Simulation summary

platinum copper germanide (Pt2Cu5Ge) (Pbam, #55), neutral Ge vacancy defect, vs. pure elements, 32 atoms/cell by DFT (r2SCAN) (remark: doubtful) => formation energy E_f 1.01 eV
Ti-Ta-Ru-Al compound TiTaRuAl5 (P4/mmm, #123) by hybrid DFT (HSE06) => atomic volume 15.3 Å^3/atom
Y-Sc-Zn compound Y2ScZn (P4mm, #99), (110) face, 12.1 Å thick film by WC => work function Φ 2.40 eV
Zn4P6N12O (I-43m), Ge substituting for P, 1 in 12 by DFT (r2SCAN) => cell spin magnetic moment 1 μ_B, maximum local spin moment 0.082 μ_B
Mo3WS6Te2 (Pm, #6), neutral H in an interstitial position, periodic cell with 24 atoms by hybrid DFT (HSE06) => theoretical widest band gap in the vicinity of the Fermi level 0.841 eV, theoretical energy gap between occupied and unoccupied states 0.000 eV
K2SCl4Br2(101) surface (I4/m, #87), 17.0 Å thick film by PBEsol+D3(BJ) => ionization potential (IP) 6.23 eV
Sr3MoO6 (R-3), La substituting for Sr, 1 in 12 by hybrid DFT (HSE06) => cell length a 9.813 Å, c-axis lattice parameter 11.43 Å, ⟨dNN⟩ (dopant site, 6-fold coordination) 2.428 Å, ΔV/V (per-atom volumes) 0.310 %
ScAsSe(001) surface (Pnma, #62), 9.0 Å thick film by TASK => CBM depth below vacuum 4.04 eV
Li8Te3SeO16 (P2, #3) by SCAN => theoretical bandgap energy 2.65 eV
Sc3FeGa3Sn2 (P-62m), neutral Ga-on-Sc antisite, 27-atom cell by DFT (r2SCAN) => largest displacement of a host atom 0.066 Å
TeAsCl (P63mc), sheet, 5 layers by r2SCAN+D3(BJ) => average distance from each atom to its closest neighbor 2.753 Å, vertical distance between the top and bottom atoms 28.14 Å, average layer spacing d_avg 6.244 Å
Ba-Ni-Ga compound BaNiGa2 (Cmcm, #63), (001) face, 10.6 Å thick film by DFT (r2SCAN) => surface energy γ 0.88 J m⁻²
AlGa3As3Sb (R3m, #160) by DFT-PBEsol => atomic volume 24.2 Å^3/atom
Ta-W-Zn compound Ta5W4Zn, film, in (101) orientation,, ≈13-Å-thick layer, film plane {510} in the underlying cubic frame, outermost Ta exchanged for Hf by DFT-PBEsol => theoretical bandgap energy 0.00 eV
Cd5S3Se2 (Cm), P substituting for S (site 1 of 2), 1 in 9 by DD-RSH-CAM => theoretical energy gap between occupied and unoccupied states 0.000 eV
Mg-Pt-Ag compound Mg6PtAg2 (P-3m1, #164), (10-10) face, 12.2 Å thick film by hybrid DFT (HSE06) (remark: doubtful) => density of states within about 0.2 eV of the Fermi energy 0.264 states/eV per atom
CaBi (P4/mmm), (110) surface, 13.1 Å film by WC => density of states within about 0.2 eV of the Fermi energy 0.479 states/eV per atom
InKGe2O6(001) surface (C2/c, #15), 5.4 Å thick film by DFT-PBEsol => surface energy γ 0.93 J m⁻²
chalcopyrite MgSiAs2, Pd on the Si site, 1 out of 16 by ωB97X => cell spin magnetic moment 2 μ_B, maximum local spin moment 0.398 μ_B
MnSrTeO6(11-20) surface (P312, #149), 5.1 Å thick film by HSE12 (remark: doubtful: it includes the strain energy of another functional's geometry) => surface energy γ 1.15 J m⁻²
cobalt nickel boride (CoNi3B2) (Fmm2, #42) by DFT-PBEsol => atomic volume 8.4 Å^3/atom
niobium chromium sulfide (NbCrS5) (P21/m, #11), 2D form, number of layers: 1 by r2SCAN+rVV10 => energy of cleavage 0.43 J m⁻²
Ca-Pd-Au compound Ca2PdAu (P21/m, #11), (010) face, 6.7 Å thick film by r2SCAN+SOC (remark: doubtful: it includes the strain energy of another functional's geometry) => surface energy γ 0.90 J m⁻²
fluorite PuO2, Cl on the O site, 1 out of 16 by hybrid DFT (HSE06) (remark: doubtful: the cells may be in different spin or electronic states, so their differences needn't come from the stated change) => density of states within about 0.4 eV of the Fermi energy 0.359 states/eV per atom, maximum local spin moment 3.820 μ_B
Zn3Hg2S4Se (Cm, #8) by DFT (r2SCAN) => atomic volume 22.5 Å^3/atom
Ti-W-Al compound Ti2WAl (Fm-3m, #225) by TM (remark: doubtful: the average over energy may be far from the value at the Fermi level itself, and can even change the other way) => density of states within about 0.4 eV of the Fermi energy 0.664 states/eV per atom
gallium antimonide (GaSb) (I-4m2, #119), (100) face, 8.2 Å thick film by vdW-DF3-opt2 => density of states within about 0.2 eV of the Fermi energy 0.431 states/eV per atom
V-Ni-Ga compound VNi2Ga (Fm-3m, #225) by DFT-PBEsol => atomic volume 11.8 Å^3/atom [experimental value: volume 12.23 Å³/atom (diffraction)]
HfZr3Ta2W2Si4 (Pm) by DFT-PBEsol => density of states within about 0.4 eV of the Fermi energy 0.300 states/eV per atom, ΔE_mix vs. Pmn21 Hf2TaWSi2 and Pmn21 Zr2TaWSi2 0.054 meV/atom
V3Mn4Si (R-3m), As substituting for Si, 1 in 4 by DFT-PBEsol => density of states within about 0.4 eV of the Fermi energy 0.613 states/eV per atom, spin polarization near the Fermi level -21.94 %, cell spin magnetic moment 2.827 μ_B, maximum local spin moment 0.404 μ_B
cadmium tin sulfide (CdSnS2) (P63mc, #186) by PET-MAD-S 1.6 (machine-learned potential) => elastic modulus C44 6.88 GPa, Poisson's ratio (Voigt–Reuss–Hill average) 0.372, longitudinal wave velocity of the polycrystalline aggregate 3.135 km s⁻¹, polycrystalline transverse sound velocity 1.417 km s⁻¹, Debye temperature ΘD from the average sound velocity 159.5 K
tetragonal zircon VBiO4 (I41/amd, #141), Ti on the vanadium site, 1 out of 6 by DFT (r2SCAN) => cell length a 7.271 Å, c-axis lattice parameter 6.469 Å, ⟨dNN⟩ (dopant site, 4-fold coordination) 1.816 Å, ΔV/V (per-atom volumes) -0.467 %